DFT results

Calculations on TiAl4 in R-3m with DFT-PBEsol yield a calculated band gap of 0.0 eV.

With DFT-PBEsol, we obtain for CdAlAsTe in R3m a ΔHf of -0.3 eV per atom.

Calculations on GaAl3P3As in P3m1 with DFT-r2SCAN yield a ΔHf of -0.6 eV per atom.

Calculations on InAlTe3 in Cc with rMS-RPBEl yield a calculated band gap of 1.1 eV.

With DFT-PBEsol, we obtain for zinc-blende ScN in F-43m a volume of 14 Å³ per atom. When ScN (Fm-3m) is measured, the volume is 10.94 Å³/atom (diffraction).

Calculations on MgZnGeS4 in I-4 (uniaxial strain ∥ [110]: +2.4%) with DFT-HSE06 yield a calculated band gap of 3.4 eV.

Calculations on Sn4Te3S2Se3 in Cm with rVV10 (remark: doubtful: the cell and its end members may not have kept one structure) yield an enthalpy of mixing ΔH_mix from the P3m1 end members Sn4S5Se3 and Sn4Te5Se3 of 23.39 meV per atom.

Calculations on Ga2SeI4 in I4/mmm with DFT-HSE06 yield a calculated band gap of 1.7 eV.

Calculations on AgCu4Sn in F-43m with DFT (LDA) (remark: without LO-TO splitting) yield a maximum zone-center phonon frequency (no LO-TO splitting) of 341 1/cm.

Calculations on ordered Sn0.375Ge0.625 in R3m with DFT-r2SCAN yield an a-axis length of 4.251 Å, a unit cell dimension c of 42.07 Å, a mass per unit volume of 5.442 g/cm3 and an average distance from each atom to its closest neighbor of 2.555 Å.

Calculations on TaCo in Pm-3m with DFT (LDA) (remark: not the ground state) yield a magnetization M of 0.0 Bohr magnetons per atom.

Calculations on WSiC2 in Pmc21 with DFT-PBEsol yield a calculated band gap of 0.0 eV.

Calculations on Hf2Si2SeS in P4mm with DFT-PBEsol yield a lowest optical phonon frequency at Γ (imaginary shown as negative) of 98.25 1/cm.

Calculations on InAlAsSb in Pmm2 (-1.2% equibiaxial strain in (100)) with PBEsol on HSE06 bands + spin-orbit coupling yield a μn (directional avg., T = 300 K) of 2940 cm² V⁻¹ s⁻¹, an average electron mobility in the strained plane at room temperature of 2998 cm² V⁻¹ s⁻¹, an out-of-plane component of the electron mobility μn under in-plane strain (300 K) of 2822 cm² V⁻¹ s⁻¹, a 300 K hole mobility μp, avg. over crystal directions of 787.6 cm² V⁻¹ s⁻¹, a μh (strain-plane average, 300 K) of 596.2 cm² V⁻¹ s⁻¹ and a p-type carrier mobility at room temperature, perpendicular to the plane of applied strain of 1170 cm² V⁻¹ s⁻¹.

Calculations on CuAgGeS2Te in Cm (-1.5% biaxial strain in the (010) plane) with mBJ yield a calculated direct band gap of 0.712 eV.

With DFT-HSE06, we obtain for In2Se in P-3m1 a density of states N(E) averaged over approximately EF ± 0.2 eV of 0.258 states/eV per atom and a ⟨vF⟩ of 8.701 10⁵ m/s.

Calculations on Zr2MgIn in I4/mmm with HISS yield a density of states N(E) averaged over approximately EF ± 0.2 eV of 0.702 states/eV per atom and a ⟨vF⟩ of 4.651 10⁵ m/s.

Calculations on Mg5Au3 in Cmmm with DFT-HSE06 yield a volume of 19 Å³ per atom.

With TM, we obtain for rhombohedral BiAlO3 in R3c (+1.6% equibiaxial strain in (11-20)) a total energy per atom referenced to zero strain of 4.591 meV per atom and a half-trace of the in-plane stress tensor (compression negative) of 4.434 GPa.

Calculations on NbPd4 in I4/m with DFT-HSE06 yield a compression modulus of 202 GPa.

With DFT-r2SCAN, we obtain for Al4PAs3 in R3m a ΔHf of -0.7 eV per atom.

Calculations on SnZr3SSe7 in P3m1 with DFT (LDA) yield a volume of 23 Å³ per atom.

With DFT-r2SCAN, we obtain for AgCuAl4 in R-3m (lattice parameters set to RuCuAl4 values) a density of states N(E) averaged over approximately EF ± 0.2 eV of 0.264 states/eV per atom, a polarization-averaged intraband plasma energy of 7.768 eV, an in-plane Drude plasma frequency of 7.935 eV, a Drude plasma energy ħω_p along the c axis of 7.422 eV, a ⟨ρλ⟩ (orientational average) of 9.845 10⁻¹⁶ Ω m² and a basal-plane ρλ of 9.407 10⁻¹⁶ Ω m².

Calculations on HfMoS3Te in P3m1 with DFT-PBEsol (remark: doubtful: it includes the strain energy of another functional's geometry) yield a ΔHf of -0.9 eV per atom.